Simulation summary

We ran SevenNet-0 (machine-learned potential) on AgInGe2O6 (R3) and found that its V/N is 11 Å3/atom.
We ran HSE06 on A15 Ta3Au (under uniaxial strain of +1% in the [001] direction, other dimensions fixed) (remark: without LO-TO splitting) and found that its top zone-centre optical mode is 249 cm⁻¹.
Experiment gives unstrained CdTe (F-43m) a volume of 34.01 Å³/atom (diffraction). We ran r2SCAN on zinc-blende cadmium telluride (-1% biaxial strain parallel to (111)) and found that its V/N is 35 Å3/atom.
We ran r2SCAN on LaLu2NO2 (P-3m1) and found that its (ρλ)_c is 49.15 10⁻¹⁶ Ω m².
When lutetium niobate (#50) is calculated with HSE06, the V/N is 12 Å3/atom.
In experiments on Nb5Ni (Fd-3m), the volume is 16.44 Å³/atom (diffraction). When intermetallic Nb5Ni (#65) is calculated with HSE06, the V/N is 17 Å3/atom.
When trinickel aluminide (#225) is calculated with PET-OMat-S (machine-learned potential), the lowest ω_opt(Γ) (< 0 if imaginary) is 185.8 cm⁻¹.
We ran HSE06 on MgAl2Si2 (magnesium aluminum silicide) (#164) and found that its enthalpy of formation is 0.0 eV per atom.
We ran LDA on In2B3As2Sb3 (#160) and found that its enthalpy of formation is 0.3 eV per atom.
Experimentally, FePt (P4/mmm) has an ordered moment of 2.8 μB (for Fe, by neutron diffraction, on a bulk sample). When L10 iron platinum (#123) (+3% [100] uniaxial strain) is calculated with r²SCAN+rVV10, the density of electronic states g(E) within roughly 0.2 eV on either side of the Fermi level is 0.659 states/eV per atom, the avg. Fermi velocity v_F is 4.900 10⁵ m/s, the spin polarisation near the Fermi level is -61.28 %, the largest local magnetic moment (spin contribution) is 3.277 μB and the axial stress under uniaxial loading (tensile positive) is 7.341 GPa.
We ran r2SCAN on CdSnO3 (P21/m) (-1.5% uniaxial strain along [010]) and found that its maximum first-shell bond length around oxygen is 2.266 Å and its average lateral strain is 0.366 %.
We ran RPA@r²SCAN on vanadium digermanide (#139) and found that its enthalpy of formation is -0.1 eV per atom.
We ran HSE06 on YZr2Au (P4mm) (remark: without LO-TO splitting) and found that its top zone-centre optical mode is 200 cm⁻¹.
We ran PET-OMat-S+D3(BJ) (machine-learned potential) on LiAlC (lithium aluminum carbide) (#216) and found that its V/N is 10 Å3/atom.
We ran r2SCAN on intermetallic LaCuZn2 (#160) (at the lattice parameters of LaPtZn2) and found that its resistivity–mean free path product in the basal plane is 13.42 10⁻¹⁶ Ω m² and its (ρλ)_c is 22.18 10⁻¹⁶ Ω m².
When La4PAsSb2 (P2/m) (-1% uniaxial strain along [001]) is calculated with HSE06, the density of electronic states g(E) within roughly 0.2 eV on either side of the Fermi level is 0.058 states/eV per atom, the energy relative to the unstrained structure is 0.848 meV/atom and the axial stress under uniaxial loading (tensile positive) is -0.837 GPa.